Simulation summary

Compound & Space group & Case & experiment & Theory & Remark & Result \\
\hline
Mg4SSe3 & P3m1 & - & - & HSE03 & - & theoretical direct gap E$_{g}$,dir 3.581 eV \\
Y2BiTe & Imma & - & - & SevenNet-0 (machine-learned potential) & - & V/N 30.6 Å³ per atom \\
Ni$_{3}$Sn$_{2}$Sb & Cmcm, no. 63 & - & - & vdW-DF2 & - & D(E) averaged from about 0.4 eV below to about 0.4 eV above E$_{F}$ 0.488 states/eV per atom \\
Cs$_{2}$N$_{2}$F & C2/m, no. 12 & - & - & r²SCAN & - & mean Cs-site bond distance (CN = 8) 3.169 Å \\
EuCuSF & P4/nmm & - & - & HSE06 & - & magnetic moment 1.75 μB per atom \\
MgCd$_{2}$ZnTe$_{4}$ & Pmm2, no. 25 & - & - & HSE06 & - & unit cell dimension a 4.539 Å; b lattice parameter 9.106 Å; c 6.432 Å; crystal density 5.153 g/cc; average distance from each atom to its closest neighbor 2.741 Å \\
La$_{4}$ZrN$_{5}$ & I4/m, no. 87 & - & - & r²SCAN & - & elastic modulus C$_{33}$ 227.3 GPa; elastic modulus C$_{44}$ 76.50 GPa; polycrystalline Poisson's ratio ν (Hill average) 0.270; v$_{L}$ (polycrystal) 5.897 km/s; v$_{t}$ (polycrystal) 3.309 km/s; θ$_{D}$ from elastic constants 426.5 K \\
Mo3Se2S2Te2 & Cm & at 3 GPa & - & r²SCAN+SOC & - & direction-averaged hole mass m$_{h}$ (harmonic mean) 0.848 m_e \\
HfPt$_{6}$Ag & Amm2, no. 38 & - & - & r²SCAN & - & crystal density 19.05 g/cc; average distance from each atom to its closest neighbor 2.786 Å; unit cell dimension a 7.951 Å; b lattice parameter 5.652 Å; c 16.95 Å \\
PtCuPS$_{2}$ & Cmc2$_{1}$, no. 36 & - & - & r²SCANh & - & theoretical direct gap E$_{g}$,dir 1.201 eV \\
Ti$_{3}$Ir$_{2}$NiPb$_{2}$Si & Amm2, no. 38 & - & - & PBEsol & - & V/N 16.6 Å³ per atom \\
Ba2LaRuO6 & R-3 & - & Ba2LaRuO6 (P-1): volume = 15.59 Å³/atom (diffraction) & r²SCAN & - & V/N 15.7 Å³ per atom \\
RbAlP & C2/m, no. 12 & uniaxially strained by +1.6% along [010], zero transverse strain & - & HSE06 & - & average distance from each atom to its closest neighbor 2.703 Å; min. Rb–1NN distance 3.194 Å; distance from Rb to its farthest first-shell neighbor 4.019 Å \\
Ca$_{2}$GeO$_{4}$ & I4/mmm, no. 139 & pressurized to 16 GPa & - & r²SCAN & - & direction-averaged hole mass m$_{h}$ (harmonic mean) 1.219 m_e \\
InBiSe2 & C2/m & - & - & SCAN+rVV10 & doubtful: it includes the strain energy of another functional's geometry & E$_{f}$ -0.38 eV atom⁻¹ \\
Mn$_{2}$MoSeTe$_{5}$ & Cm, no. 8 & - & - & vdW-DF-cx & doubtful & magnetic moment 0.45 μB per atom \\